Simulation summary

tetragonal HgWO4 in I41/a
functional: r2SCAN0
theoretical VBM–CBM gap: 4.50 eV

inverse Heusler Mn2CoGe in F-43m, (001) in-plane biaxial strain of -2.25%, no out-of-plane cell relaxation
functional: PBEsol+SOC
theoretical VBM–CBM gap: 0.00 eV

La2PtNi3 in R-3m, on the lattice of Ca2PtNi3
functional: WC
theoretical VBM–CBM gap: 0.00 eV

monoclinic CaBiSe2Br in C2/m
functional: DFT-LDA
theoretical VBM–CBM gap: 1.41 eV

tetragonal Hf3Ge2 in P4/mbm, (001) in-plane biaxial strain of -3.6%, no out-of-plane cell relaxation
functional: HSE
theoretical VBM–CBM gap: 0.00 eV
experimental value: unstrained Hf3Ge2 (P4/mbm): band gap 0 eV (metallic, no gap)

LaPdZn in Pnma
functional: r2SCAN+SOC
theoretical VBM–CBM gap: 0.00 eV

trigonal RbMgCrCl6 in P312, ferromagnetic (10-10) sheets with alternating magnetization
functional: B3LYP
theoretical VBM–CBM gap: 4.51 eV

monoclinic C2H7NS in Cc
functional: HSE
theoretical VBM–CBM gap: 4.87 eV

Ag2CuAl2 in I4/mmm, on the lattice of Ag2CuIn2
functional: HISS
theoretical VBM–CBM gap: 0.00 eV

trigonal MgZn5Se4Te2 in P31m
functional: HSE
theoretical VBM–CBM gap: 2.24 eV

VSiC2 in R3m
functional: GGA-PBEsol
theoretical VBM–CBM gap: 0.00 eV

tetragonal Ba3Co2O6 in I4/mmm
functional: PBEsol+DMFT
theoretical VBM–CBM gap: 1.62 eV

rhombohedral TiHfN2 in R-3m, 6 GPa
functional: GGA-PBEsol
theoretical VBM–CBM gap: 0.00 eV

orthorhombic Hf7AlC2N2 in Pmm2, biaxially strained by +3% in the (001) plane
functional: r²SCAN
theoretical VBM–CBM gap: 0.00 eV

rhombohedral COSe in R3m, at the lattice parameters of COS
functional: vdW-DF3-opt1
theoretical VBM–CBM gap: 3.47 eV

rhombohedral PbNiC2O6 in R-3m
functional: optB88-vdW
theoretical VBM–CBM gap: 0.76 eV

orthorhombic Hf3Pb3C4Ge2 in Pmm2
functional: r²SCAN
theoretical VBM–CBM gap: 0.00 eV

cubic HfMnRhGe in F-43m
functional: revPBE0
theoretical VBM–CBM gap: 1.59 eV

trigonal TiNb3S4Se4 in P3m1, 1.5 GPa
functional: HISS
theoretical VBM–CBM gap: 0.00 eV

PbTi3O7 in P21/m, +3% uniaxial strain along [010]
functional: HSE
theoretical VBM–CBM gap: 3.31 eV

cubic KYHfTiO6 in F-43m, 8 GPa
functional: QSGW
theoretical VBM–CBM gap: 4.97 eV

tetragonal MgAu2SiSe4 in I-42m
functional: CAM-B3LYP
theoretical VBM–CBM gap: 3.35 eV

orthorhombic KAlZr2O6 in Pmmm
functional: HSE06@PBE
theoretical VBM–CBM gap: 3.80 eV

tetragonal AgCu2SbS4 in I-42m
functional: r²SCAN
theoretical VBM–CBM gap: 0.00 eV

triclinic C34H42N6NiS4 in P-1
functional: r2SCANh
theoretical VBM–CBM gap: 1.17 eV

rhombohedral Cd2Zn5Te7 in R3m, biaxially strained by +1% in the (0001) plane
functional: HSE
theoretical VBM–CBM gap: 1.77 eV

β-InSe
functional: DD-r2SCANH
theoretical VBM–CBM gap: 1.56 eV
experimental value: band gap 1.34 eV (as the energy of the lowest free exciton, at 17 K, by optical absorption, on a single crystal)

tetragonal FeRh2Ge in I4/mmm, parallel magnetic moments
functional: GGA-PBEsol
theoretical VBM–CBM gap: 0.00 eV

tetragonal CrHfCN in I-4m2
functional: HSE12s
theoretical VBM–CBM gap: 0.00 eV

monoclinic CuMgAlSe3 in Cm, at the lattice parameters of CuCdAlSe3
functional: HSE
theoretical VBM–CBM gap: 1.77 eV

NbSe2 in R3m
functional: HSE06+D3(BJ)
theoretical VBM–CBM gap: 0.00 eV
experimental value: NbSe2 (P63/mmc): band gap 0 eV (a metal, no gap)

LaCu5 in F-43m, on the lattice of LaAg5
functional: BEEF-vdW
theoretical VBM–CBM gap: 0.00 eV
experimental value: unstrained LaCu5 (Haucke compound, P6/mmm): band gap 0 eV (a metal, no gap)